| Compound | Symmetry | System | Theory | Result | observed |
|---|---|---|---|---|---|
| BiTeCl (bismuth tellurochloride) | #186 | +1% (0001) biaxial strain | revPBE+D3(BJ) | calculated smallest direct gap 1.101 eV | BiTeCl (P63mc): band gap 0.77 eV (an absorption edge that doping may raise slightly, at 5 K, by infrared transmission, on thin flakes) |
| HfSi3O8 | P2 | - | SevenNet-0 (machine-learned potential) | formation energy -2.74 eV/atom | - |
| β-silicon nitride | #176 | initial symmetry P63/m | MACE-MPA-0 (machine-learned potential) | energy relative to the P31c structure -6.05 meV/atom | - |
| R8 germanium | - | (0001) in-plane biaxial strain of +3%, no out-of-plane cell relaxation | GGA-PBE | mean distance to the nearest neighbour 2.541 Å; shortest distance from Ge to its first shell of neighbours 2.526 Å; longest distance from Ge to its first shell of neighbours 2.595 Å | - |